* Ag1 La2 Mg3 (P4_332), ion: H, by: interstitial: the learned potential PET-MAD (on structures that it relaxed and DFT didn't) H interstitial migration energy E_m (machine learning interatomic potential) 0.17 eV, MLFF-predicted migration energy E_m for 3D diffusion of H_i 0.18 eV
* In1 La2 Sc1 (Fm-3m): PBE formation energy per atom -0.17 eV/atom
* Br2 Cl1 K2 Na5 O2 (I4/mmm): r²SCAN formation energy per atom -1.67 eV/atom
* hexagonal delafossite CuScO2(10-10) surface: r²SCAN semilocal ionisation potential IP = E_vac − E_V 5.08 eV, semi-local DFT electron affinity (EA) 2.48 eV
* LiLa2Ir3 (R-3m): PBE V/N 19.0 Å^3/atom
* Cs1 I1 O6 Sb4 (P6/mmm): HSE06+D3 magnetic moment 0.00 μB/atom
* Si: silicon with 1 N and 1 H added, and 3 Si removed, in charge state −2, structure e98441: our DFT code (PBEsol) energy relative to the initial configuration -0.60 eV
* B2 S2 Se1 (I4_1md), substitutional P impurity at the S site (P_S): the study of a defect (r2SCAN+rVV10, against HSE06's band edges, with one trapped carrier's self-interaction removed) defect formation energy (DFE) with E_F at the center of the band gap, under defect-favoring growth conditions 1.08 eV
* GaAs with 40% AlAs, doped with 10^19.9 cm⁻³ C, grown at 900 °C with anion share 0.7: VASP (PBEsol with hybrid band edges) (remark: in holes, at the solubility limit) log10 doping limit (cm⁻³) 7.009
* ThHf3Sb (Cmcm): r2SCAN+rVV10 V/N 25.5 Å^3/atom
* FeOCl-type ZrNCl: vdW-DF3-opt2 formation energy per atom -2.00 eV/atom
* Dy1 Ga6 Zr1 (Fm-3m): r²SCAN formation energy per atom -0.52 eV/atom
* Sb2 Th1 (P4/nmm): r2SCAN+rVV10 V/N 29.4 Å^3/atom [expt.: volume 28.97 Å³/atom (diffraction)]
* Ho2 Ni1 Pd1 Sb2 (P-4m2), NM calculation: r²SCAN V/N 21.6 Å^3/atom
* H|Si4|Cl at −1% strain with 15×10¹² electrons per cm²: VASP (PBE, rigid bands) Stark shift of the band gap -74 meV, V_G 2.10 V, capacitive equivalent oxide thickness (CET) 1.77 nm
* Pa3 Sc1(111) surface (Pm-3m): PBE γ_surf 1.43 J/m2